How well do first-principles methods describe SrGa2S4 (Fddd)?

Static dielectric constant: calculated: DFT (PBEsol) 9.4; DFT (PBE) 9.69; PBE0 8.66; BLYP 10.4; r2SCANh 8.45; r2SCAN+D3 8.54; r2SCAN+rVV10 8.55; RPBE 10.3; HSE06 hybrid DFT 8.74; DFT-LDA 9.29; r2SCAN+D4 8.57; HSEsol 8.51; PBE+D3 9.29; r2SCAN meta-GGA 8.69 | experiment: 14 (orthorhombic)
Band gap: calculated: MS2 3.31 eV; rev-vdW-DF2 2.69 eV; DD-r2SCANH with spin-orbit coupling, on the r2SCAN structure 4.61 eV; PBE0 4.71 eV; r2SCAN+D4 3.26 eV; PBE+D3 2.85 eV; DFT (PBEsol) 2.78 eV; r2SCAN0 4.92 eV; G₀W₀@r2SCAN, plus r2SCAN's shift by spin-orbit coupling, on the r2SCAN structure 4.65 eV; LC-ωPBE, on the r2SCAN structure 8.94 eV; HSE06 hybrid DFT 3.99 eV; an optimally tuned hybrid with spin-orbit coupling, on the r2SCAN structure 4.71 eV; r2SCAN meta-GGA 3.27 eV; DFT-LDA 2.64 eV | experiment: 4.4 eV (orthorhombic); 3.93 eV (orthorhombic layered, powder, UV-vis-NIR diffuse reflectance)